## GeSi2 [C2/m], uniaxial strain ∥ [100]: +3.6%, transverse dimensions constant
Tersoff (force field) results
total energy per atom referenced to zero strain: 14.51 meV per atom
longitudinal stress in uniaxial tension (+) or compression (−): 6.057 GPa

## MoPt2-type VNi2, -2% [100] uniaxial strain
MEAM (force field) results
remark: doubtful: it relaxed to a cell whose proportions differ from the given one's by over 8%
volume per atom: 12 Å³/atom
measured: unstrained VNi2 (Immm): volume 11.57 Å³/atom (diffraction)

## Ga4SbP3As2 [Cm], +2% biaxial strain in the (001) plane
DFT-PBEsol results
longest Ga bond length in the first coordination shell: 2.490 Å
out-of-plane strain ε_⊥ for the (001) orientation: -1.915 %

## Sc3V3Tl2C2 [P-4m2], +1% equibiaxial strain in (110), other strain components zero
PET-OMat-S (machine-learned potential) results
total energy per atom referenced to zero strain: 2.701 meV per atom
average of the two in-plane principal stresses (tension taken as positive): 2.602 GPa

## ScPb2TaO6 [Amm2], +4.5% (100) biaxial strain
HSEsol results
theoretical smallest direct gap: 3.725 eV

## KBiO2 [R-3m], under 15 GPa pressure
HSE06@PBE results
theoretical smallest direct gap: 2.802 eV

## B2 FeCo [Pm-3m]
DFT-PBEsol results
ΔH_f: 0.0 eV/atom

## Co2ZrSi2 [I4/mmm]
DFT-r2SCAN results
volume per atom: 13 Å³/atom

## Ru2Ir5Co5 [P3m1]
PET-OMat-S (machine-learned potential) results
wavenumber of the lowest-lying optical phonon at the Brillouin zone centre (negative if imaginary): 32.42 cm⁻¹

## Na2AgSn [P63/mmc]
MACE-MPA-0 (machine-learned potential) results
bulk modulus K: 29 GPa

## Sn4GeSi3 [Pmm2], -2.4% (010) biaxial strain
DFT-r2SCAN results
total energy per atom referenced to zero strain: 13.78 meV per atom
average of the two in-plane principal stresses (tension taken as positive): -3.278 GPa

## cubic BaTiO3
DFT (LDA) results
remark: doubtful
direction-averaged hole mass m_h (harmonic mean): 1.088 m₀

## Sr2ZrRuO6 [I4/m], +1.2% (001) biaxial strain
DFT-r2SCAN results
a-axis lattice constant: 5.735 Å
cell parameter along the c axis: 8.065 Å
density ρ: 5.803 g/cm^3
avg. NN distance r_NN: 2.133 Å
smallest first-neighbour distance of oxygen: 1.974 Å
longest O bond length in the first coordination shell: 2.092 Å

## CsCl-type CsBr
PBE+D3(BJ) results
theoretical band gap: 4.5 eV
measured: band gap 7.3 eV

## LiVS2 [P-3m1]
DFT-r2SCAN results
remark: doubtful
electronic density of states near the Fermi level (within about 0.2 eV): 0.437 states/eV per atom
⟨v_F⟩: 2.977 10⁵ m/s

## TaNbCN [Pmm2], -1.2% (010) biaxial strain
DFT-PBEsol results
longest N bond length in the first coordination shell: 2.238 Å
out-of-plane strain ε_⊥ for the (010) orientation: 0.702 %